According to DFT-PBEsol, the (11-20) surface of Cr2NbMoN4 (P3m1) (4.2 Å film) has a mean nearest-neighbour distance of 1.961 Å, a geometric slab thickness excluding atomic radii of 2.768 Å and a shortest interatomic contact of 1.830 Å. According to DFT-PBEsol, In₂Ga₂N₃As (Cm) has a DOS near EF (about ±0.4 eV) of 0.121 states/eV per atom. According to DFT-r2SCAN, UB₂C (Pmma) has a lattice parameter along the a axis of 5.992 Å, a lattice constant b of 3.496 Å, a c lattice constant of 4.090 Å, a calculated density of 10.53 g/cm3, a mean nearest-neighbour distance of 1.746 Å and a shortest interatomic contact of 1.515 Å. As measured, it has a = 6.034, b = 3.518, c = 4.107 Å (powder diffraction, on the paper's own axes). According to r2SCAN+SOC, the (010) face of Ti₂Te₃ (C2/m) (3.7-Å-thick slab) has an electron affinity χ of 4.62 eV. According to DFT-PBEsol, a thin film exposing the (10-10) face of CaLa₂Te₃ (parent-cubic {211} orientation, thickness of about 12 Å, with replacement of the outermost lanthanum by yttrium) has a DOS near EF (about ±0.2 eV) of 0.792 states/eV per atom. According to DFT-r2SCAN, a neutral Li interstitial in La2NiGeO6 (C2/m) (30-atom cell) (remark: not the ground state) has a greatest distance moved by any host atom of 0.552 Å. At the DFT-HSE06 level, ScAgAs₂ (P4/nmm) shows a DOS near EF (about ±0.2 eV) of 0.226 states/eV per atom. At the DFT-PBEsol level, a thin film exposing the (11-20) face of CaNbB₄ (thickness ≈ 8 Å) shows a DOS near EF (about ±0.2 eV) of 0.411 states/eV per atom. According to DFT-PBEsol, the (010) face of MgAu₃Zn₄ (C2/m) (3.6-Å-thick slab) has an E_surf of 1.13 J m⁻². According to DFT-r2SCAN, a neutral Al-on-Sc antisite defect in ScMn₂Al₅ (I4/mmm) (simulation box of 32 atoms) has an average outward movement of the atoms coordinating the defect site of -0.023 Å and a greatest distance moved by any host atom of 0.072 Å. According to r2SCAN+rVV10, a sheet of WMoSeTe3 (Pmn21) (2 layers) (remark: doubtful) has an ionisation energy of 5.22 eV. At the MS-B86bl level, a Si dopant on a Ga site (site 1 of 3) in Ga₃AlN₃P (Pm) (1/12 substitution) (remark: doubtful: it includes the strain energy of another functional's geometry) shows an energy of substitution of 0.35 eV. According to r2SCAN0, Cd5ZnSe2Te4 (P3m1) has a calculated width of the largest electronic gap close to EF of 2.077 eV and a calculated HOMO-LUMO energy gap ΔEHL of 2.077 eV. According to DFT-PBEsol, a thin film exposing the (11-20) face of Ag₅Al (parent-cubic {110} orientation, thickness of about 9 Å, with replacement of the outermost silver by gold) has a mean nearest-neighbour distance of 2.709 Å and a vertical height h between the lowest and highest atoms of 7.321 Å. According to DFT-PBEsol, ZrBi (P2₁3) has a DOS near EF (about ±0.4 eV) of 0.498 states/eV per atom, a modulus of rigidity (Hill average) of 53.75 GPa, a VRH Young's modulus of 137.1 GPa, a C11 of 198.0 GPa, a C12 of 53.46 GPa and a C44 of 44.02 GPa. At the SCAN+rVV10 level, Hf5ZrC4N2 (P3m1) shows a DOS near EF (about ±0.4 eV) of 0.162 states/eV per atom.